At the r²SCAN+U+rVV10 level, AgVO2(NO3) in P21/m shows a volume of 12.5 Å³ per atom. At the a test of r²SCAN+U's magnetic order (no splitting calculated) level, GaV2O4 in Cm (remark: not an altermagnet) shows a mean altermagnetic splitting in HSE06 of 0.000 eV. According to r²SCAN+U, the (001) surface of CuMn3F8 in C2/m has a surface energy of 0.40 J/m². According to DFT (r2SCAN), SnSi6 in C2/m has a formation energy of 0.04 eV per atom. According to r²SCAN+D4, Bi2Sb2PoSe2 in R-3m has a volume of 31.6 Å³ per atom. At the r²SCAN+rVV10 level, MnTi2Se6 in P-31m shows a shear modulus of 20 GPa and a Young's modulus of 50 GPa. At the r²SCAN+DMFT at 600 K with J = 0.5 eV and a fixed double counting level, CoTi2Se4 in C2/m (j: 0.5, double counting: fixed, bands: r2scan, kelvin: 600) shows a magnetic ions' share of the states at the poorer edge of the gap by DMFT, taken as 0 if there is no gap or a wide band sets it of 0.00 %. According to DFT (r2SCAN), BeGa2O4 in Fd-3m has a formation energy of -2.24 eV per atom. At the DFT (r2SCAN) level, U2Os3Ir in P63/mmc shows a density of 19.27 g/cm³, an energy above competing phases of 75 meV/atom, a cohesive energy of 7.34 eV/atom and a states at Fermi level of 1.18 per eV per atom. At the DFT (r2SCAN) level, the (0001) surface of ZnWN2 in P63/mmc (remark: may be polar) shows a surface energy of 1.86 J/m². At the DFT (r2SCAN) level, Lu2FeRuC2 in Pmmm shows a volume of 15.1 Å³ per atom. According to r²SCAN+rVV10, MgW2CoP4 in P3m1 has a magnetic moment of 0.00 μB per atom. According to PBEsol+DMFT at 600 K with a fixed double counting, paramagnetic, TlCu3Ti2S5 in P-6m2 (double counting: fixed, bands: pbesol, kelvin: 600) has a paramagnet's gap by DMFT of 0.0 eV, a mass enhancement by DMFT of 1.82, an electronic heat capacity coefficient γ by DMFT, per formula unit of 63.0 mJ/(mol K²), a paramagnet's largest lasting local moment along one axis by DMFT of 0.81 μB and a largest instantaneous local moment along one axis by DMFT of 1.65 μB. According to r²SCAN+rVV10, FeTa2Te6 in P21/m has a volume of 27.4 Å³ per atom. At the r²SCAN+rVV10 level, Mg2HgCdTe4 in R3m shows a density of 5.32 g/cm³, an energy above competing phases of 5 meV/atom and a cohesive energy of 2.64 eV/atom. According to r²SCAN+rVV10, indium sesquitelluride in P6_1 has a volume of 36.0 Å³ per atom. As measured, In2Te3 (F-43m) has a volume of 35.18 Å³/atom (diffraction). At the DFT (r2SCAN) level, Hf3Si5 in Cmcm shows a formation energy of -0.44 eV per atom. According to DFT (r2SCAN), the (011) surface of Nb3Mn3ZnSi2 in Pnma has a work function of 4.39 eV. At the DFT (r2SCAN) level, Ti3Mo2C3N2 in R-3m shows a formation energy of -0.95 eV per atom. At the DFT (r2SCAN) level, La2Pd3Cu2 in Cmcm shows a bulk modulus of 93 GPa. At the DFT (r2SCAN) level, Ba2MoSnAs4 in P-1 shows a density of 5.57 g/cm³, an energy above competing phases of 142 meV/atom, a cohesive energy of 3.75 eV/atom and a states at Fermi level of 0.18 per eV per atom. At the a photovoltaic cell's simulation (drift-diffusion, with HSE06's gap and AMSET on r²SCAN's bands) level, ordered Sn0.5Ge0.5Se in Pmc2_1 shows a cell efficiency under the laser at 450 nm of 17.9 %, a fill factor under the laser at 450 nm of 77 %, a short-circuit current per watt under the laser at 450 nm of 363 mA/W and an open-circuit voltage under the laser at 450 nm of 0.64 V. At the r²SCAN+rVV10 level, HfNiAs2 in R-3m shows a density of 9.63 g/cm³, an energy above competing phases of 47 meV/atom, a cohesive energy of 5.15 eV/atom and a states at Fermi level of 0.38 per eV per atom. At the r²SCAN+U level, ZnPdV2O6 in C2/m shows a density of 4.64 g/cm³ and an energy above competing phases of 189 meV/atom.